Calculated properties

Ga3Al3P2As4 (space group P3m1) by DFT-HSE06 => calculated electronic band gap 1.80 eV
BaGaAlSe4 (space group #125) by DFT-HSE06 => calculated electronic band gap 2.86 eV
M'-YTaO4 (space group #13), (100) plane strained biaxially by -1% by CAM-B3LYP => calculated electronic band gap 8.87 eV; vs observed: YTaO4 (P2/c): optical gap = 5.1 eV (at an unstated temperature, from absorption and luminescence, on a powder)
HfCuAg (space group #107) by DFT-PBEsol => calculated electronic band gap 0.00 eV